Compound  Symmetry  System  Functional  Remark  Result  expt.
YNbO₄  P2/c, monoclinic  -  GGA-PBEsol  -  volume 12.0 Å³ per atom  YNbO4 (C2/c): volume 12.22 Å³/atom (diffraction)
Ir2Ni  Immm  (110) surface, 13.0 Å film  LDA (VWN)  -  calculated bandgap 0.00 eV  -
Al₆P₅Sb  C2, monoclinic  substitutional S on the Sb site (S_Sb), on 1 of 4 sublattice sites  r2SCAN meta-GGA  -  unit-cell parameter a 12.41 angstrom; lattice parameter b 5.544 angstrom; lattice parameter c 7.870 angstrom; mean distance between the dopant and its 4 nearest neighbours 2.451 angstrom; volumetric strain based on volume per atom -1.907 %  -
ScRh4Ga3  Pmmm  neutral C interstitial, 32-atom cell  HSE06 hybrid DFT  -  DOS within ~0.4 eV of EF 0.234 states/eV per atom  -
CoTeI  Pmmn  sheet, 3 layers  HSE06 hybrid DFT  -  electron work function 5.08 eV  -
Y₂ZrC₃  C2/m, monoclinic  -  GGA-PBEsol  -  DOS within ~0.4 eV of EF 0.629 states/eV per atom  -
Li₂SiO₃  Cmc2₁, orthorhombic  neutral Li-on-Si antisite (Li_Si), vs. pure elements, 36 atoms/cell  MS2  doubtful: it includes the strain energy of another functional's geometry  E_f 9.45 eV  -
Cr5Te6Se2  C2/m  neutral Te-on-Cr antisite (next to 2 Se and 4 Te), 26-atom cell  r2SCAN+SOC  -  DOS within ~0.4 eV of EF 0.259 states/eV per atom; total magnetization of the cell 26.55 Bohr magnetons; maximum atom-resolved spin moment 3.357 Bohr magnetons; magnitude of the largest atomic orbital magnetic moment 0.033 Bohr magnetons  -
ZrNb₂CN₂  P-3m1, trigonal  -  GGA-PBEsol  -  DOS within ~0.2 eV of EF 0.391 states/eV per atom; GH 174.6 GPa; E_VRH 438.8 GPa; stiffness matrix element C11 519.0 GPa; stiffness matrix element C12 158.8 GPa; stiffness matrix element C13 218.5 GPa  -
Ir3CoSi2  Pmc21  neutral Ir vacancy (next to 8 Ir and 5 Si), 24-atom cell  HSE06 hybrid DFT  -  DOS within ~0.4 eV of EF 0.296 states/eV per atom; DOS spin polarization near EF 8.51 %; total magnetization of the cell 7.501 Bohr magnetons; maximum atom-resolved spin moment 2.173 Bohr magnetons  -
Pt₄Pd₃Sb  I4/mmm, tetragonal  (100)-oriented surface, film thickness 9.9 Å  r2SCAN meta-GGA  -  electron work function 5.10 eV  -
RhPt₄Al₅  P4/m, tetragonal  (110)-oriented surface, film thickness 4.8 Å  HSE06 hybrid DFT  -  calculated bandgap 0.00 eV  -
RuCo₂Ni  R3m, rhombohedral  (11-20)-oriented surface, film thickness 3.8 Å  GGA-PBEsol  -  DOS within ~0.2 eV of EF 1.566 states/eV per atom; DOS spin polarization near EF -44.90 %; maximum atom-resolved spin moment 1.922 Bohr magnetons  -
ferroelectric LiNbO₃  -  substitutional Cr on the Nb site (Cr_Nb), on 1 of 8 sublattice sites  GAM  -  calculated widest gap in the density of states around EF 1.538 eV; calculated gap between the highest occupied and lowest unoccupied levels 0.040 eV  undoped LiNbO3 (R3c): optical gap 3.79 eV
Zr₄Ti₂NbN₇  R-3m, rhombohedral  substitutional Sc on the Zr site (Sc_Zr) (site 2 of 2), Sc doping level: 8.33%  HSE06 hybrid DFT  -  DOS within ~0.4 eV of EF 0.288 states/eV per atom  -
InSe₂  -  neutral Se-site vacancy (V_Se) (next to 3 In) in a sheet, 24-atom simulation cell  HSEsol  doubtful  valence band maximum below the vacuum level 6.44 eV  -
B₂PSb  R3m, rhombohedral  substitutional Si on the P site (Si_P) (site 2 of 2), on 1 of 18 sublattice sites  r2SCAN meta-GGA  -  unit-cell parameter a 3.471 angstrom; lattice parameter c 34.16 angstrom; mean distance between the dopant and its 4 nearest neighbours 2.095 angstrom; volumetric strain based on volume per atom 0.041 %  -
ordered InP₀.₇₅As₀.₂₅  Pm, monoclinic  neutral In-site vacancy (V_In) (site 8 of 8), vs. pure elements, 32 atoms/cell  BEEF-vdW  doubtful: it includes the strain energy of another functional's geometry  E_f 3.11 eV  -
Al₂NP  Pmc2₁, orthorhombic  (110)-oriented surface, film thickness 15.1 Å  HSE06 hybrid DFT  -  calculated smallest valence-to-conduction band gap at the same k-point 2.220 eV  -
La₂Ir₃PdAl₄  P-4m2, tetragonal  neutral Al-on-Pd antisite (Al_Pd), 40-atom simulation cell  r2SCAN meta-GGA  -  mean outward displacement of first-shell atoms from the defect site 0.081 angstrom; maximum change in position of a host atom 0.099 angstrom  -
Li2B2S5  Cmcm  -  HSE06 hybrid DFT  -  calculated widest gap in the density of states around EF 3.354 eV; calculated gap between the highest occupied and lowest unoccupied levels 3.354 eV  -
V₃Cr₅  P4/mmm, tetragonal  neutral Cr-site vacancy (v_Cr) (next to 8 V), Cr-rich case, periodic cell with 32 atoms  r2SCAN meta-GGA  -  E_f 2.69 eV  -
Zr5N5O2  C2/m  neutral O vacancy, 36-atom cell, from the pure elements  GGA-PBEsol  -  E_f 5.93 eV  -
CrFe₂Pd₈  C2/m, monoclinic  -  rMS-RPBEl  not the ground state  total magnetic moment per atom 1.08 μB per atom  -